tetragonal scheelite bismuth vanadate [I41/a], neutral bismuth on the vanadium site, 24-atom cell, from the pure elements; MS2 (remark: doubtful: it includes the strain energy of another functional's geometry); formation energy: 6.58 eV
CoNi3 [I4/mmm], neutral vacancy on the nickel sublattice (site 2 of 2), 32-atom cell; DFT (PBEsol); mean outward shift of the defect site's first shell of neighbours: -0.027 Å; largest shift of a host atom: 0.030 Å
Nb2O5 (niobium pentoxide) [P21/m], isolated sheet, 1 layer; PBE+D3(BJ) (remark: doubtful); hole mass (harmonic mean over directions): 1.597 m_e
Ga3AlO6 [R3]; DFT (PBEsol); formation energy: -2.25 eV per atom
CrB4 [Immm], (110) surface, 4.9 Å film; DFT (PBE) (remark: doubtful); work function: 5.18 eV
SiC3 [Fmm2]; PET-OMat-S (machine-learned potential); volume: 8.5 Å³ per atom
CoPt [Pmma], (001) surface plane, 4.6 Å film; AM05 (remark: doubtful: it includes the strain energy of another functional's geometry); surface energy: 2.26 J/m²
In3AsSb2 [P3m1]; PET-OMAD-S (machine-learned potential); volume: 32.4 Å³ per atom
ferroelectric lithium tantalate [R3c], (11-20) surface plane, 7.7 Å film; DFT (PBEsol); electron affinity: 3.94 eV
Y2O3 (yttrium oxide) [R-3c], (0001) surface plane, 5.0 Å film; DFT (LDA); electron affinity: 1.46 eV; vs observed: Y2O3 (Ia-3): electron affinity = 1.84 eV
Hf2N2ClBr [R3m]; PBE+D3(BJ); calculated band gap: 2.00 eV
rhombohedral bismuth selenide [R-3m], isolated sheet, 3 layers; rev-vdW-DF2; electron effective mass: 0.10 electron masses
CuSnO2 [I4mm]; DFT (PBE); magnetic moment: 0.00 μB per atom
SnCSi6 [R3m], (11-20) surface plane, 7.5 Å film; DFT (PBEsol); density of states within about 0.2 eV of the Fermi level: 0.204 states/eV per atom
A15 niobium-germanium, neutral carbon interstitial, 32-atom cell, Nb-rich; DFT (PBEsol); formation energy: 1.22 eV
In2PSb [P3m1], germanium substitutional on antimony, under +0.5% of biaxial strain in the (0001) plane, 1 in 9; DFT (LDA); lattice constant a: 4.351 Å; lattice constant c: 7.119 Å; mean distance from the doped site to its 4 nearest neighbours: 2.578 Å; change in volume per atom: -0.266 %
TiGe2O6 [C2]; MACE-MPA-0+D3(BJ) (machine-learned potential); volume: 15.3 Å³ per atom
In3GaAs4 [R3m], aluminum substitutional on gallium, 1 in 4; DFT (r2SCAN); lattice constant a: 4.247 Å; lattice constant c: 41.64 Å; mean distance from the doped site to its 4 nearest neighbours: 2.527 Å; change in volume per atom: 0.089 %
SnGe2O6 [C2/c], (001) surface, 5.3 Å film; LAK; ionization energy: 7.27 eV
YPtCd [I4mm]; DFT (PBEsol); volume: 20.4 Å³ per atom
FeS (iron(II) sulfide) [P4/nmm], isolated sheet, 4 layers; PBE+D3(BJ) (remark: doubtful); cleavage energy: 0.54 J/m²
GaAlTe2 [P3m1], isolated sheet, 2 layers; MS2; calculated band gap: 1.69 eV
L10 NiFe [P4/mmm], (110) surface plane, 10.5 Å film; DFT (PBE); density of states within about 0.2 eV of the Fermi level: 0.845 states/eV per atom; largest spin moment on one atom: 2.936 μB
tetragonal barium tetrafluorostannate; PET-MAD-S 1.6+D3(BJ) (machine-learned potential); volume: 16.8 Å³ per atom
InGaSSe [Cm], isolated sheet, 1 layer; PBE0@PBE; calculated band gap: 3.36 eV
HgZnSeTe [R3m], (11-20) surface plane, 4.4 Å film; hybrid DFT (HSE06); calculated smallest direct gap: 2.521 eV
Hf3S4 [C2/m]; DFT (PBE) (remark: doubtful: it includes the strain energy of another functional's geometry); formation energy: -1.50 eV per atom
Sc2In2AlGa3N8 [C2/m]; DFT (PBEsol); electron effective mass: 0.20 electron masses
Mg2SnO4 (magnesium orthostannate) [Pbam], (010) surface plane, 9.8 Å film; DFT (PBE); ionization energy: 6.80 eV
ZnAl2Se4 [I-4], neutral Al vacancy (site 1 of 2), 35-atom cell; DFT (PBE); mean outward shift of the defect site's first shell of neighbours: -0.437 Å; largest shift of a host atom: 0.854 Å
SrCo2As2 [I4/mmm]; DFT (PBE); lattice constant a: 3.979 Å; lattice constant c: 11.65 Å; density: 6.396 g/cm³; mean distance to the nearest neighbour: 2.524 Å; shortest distance between two atoms: 2.334 Å; vs observed: a = 3.947, c = 11.773 Å (ThCr2Si2-type body-centred tetragonal, diffraction)
β-potassium bismuth sulfide; PET-MAD-S 1.6+D3(BJ) (machine-learned potential); volume: 26.8 Å³ per atom; vs observed: volume = 27.18 Å³/atom (293 K, diffraction)